compound & space group & system & method & remark & result & lab value \\
\hline
Mo2 Nb1 Ta3 W2 & Pmm2 & - & PET-OMat-S (machine-learned potential) & without LO-TO splitting & highest zone-center phonon 240 cm-1 & - \\
As1 H1 Sr1 & P2$_{1}$/m & -1.6% equibiaxial strain in (010) & LAK & - & energy relative to the unstrained cell 2.788 meV/atom; mean in-plane stress, positive in tension -1.217 GPa & - \\
Al2 Ca1 Zn2 & P4/nmm & - & LDA & - & volume 18.2 Å³/atom & - \\
N1 Sc1 Sn1 Ti1 & P6$_{3}$mc & - & HSE06 & - & calculated band gap 0.00 eV & - \\
Al1 Mo1 Nb2 W2 & C2/m & - & SG4 & - & density of states within about 0.4 eV of the Fermi level 0.757 states/eV per atom; energy of mixing from AlNb2Mo3 and AlNb2W3 in the Cmmm structure 10.19 meV/atom & - \\
Fe3RuGa12 & Amm2 & - & PBEsol & - & volume 15.9 Å³/atom & - \\
Ag2 Al2 Cu3 & C2/m & - & HSE12 & without LO-TO splitting & highest zone-center phonon 259 cm-1 & - \\
Si4 Sn1 & C2/m & - & GW (G0W0 from r2SCAN) & - & calculated band gap 0.72 eV & - \\
Au1 Y4 Zn1 & P4/mmm & - & LDA & - & volume 24.5 Å³/atom & - \\
Pb1 S2 Sn1 & R3m & - & HSE06 & - & calculated band gap 1.01 eV & Pb1 S2 Sn1 (Pnma): optical gap 1.05 eV \\
O1-nickel(IV) oxide & - & +1.2% [1$\bar{1}$00]/[0001] shear strain & r2SCAN+D3(BJ) & without LO-TO splitting & highest zone-center phonon 683 cm-1 & - \\
IrPdO4 & Cmmm & +2.25% biaxial strain in the (001) plane & PBEsol & doubtful & energy relative to the unstrained cell 10.40 meV/atom; mean in-plane stress, positive in tension 6.510 GPa & - \\
CaWO4 & I41/a & +1% uniaxial strain along [001] & r2SCAN & without LO-TO splitting & highest zone-center phonon 925 cm-1 & unstrained CaWO4 (I41/a): highest zone-centre phonon 910 cm⁻¹ (spontaneous Raman) \\
Ag2 Pb1 S3 & Cmc2$_{1}$ & - & SevenNet-0 (machine-learned potential) & without LO-TO splitting & highest zone-center phonon 249 cm-1 & - \\
Hf1 K2 Na2 Te4 & C222 & - & GW (G0W0 from r2SCAN) & - & calculated band gap 3.61 eV & - \\
LaScIn2O6 & R-3 & -1.6% uniaxial strain along [11-20] & r2SCAN+rVV10 & - & volume 14.9 Å³/atom & - \\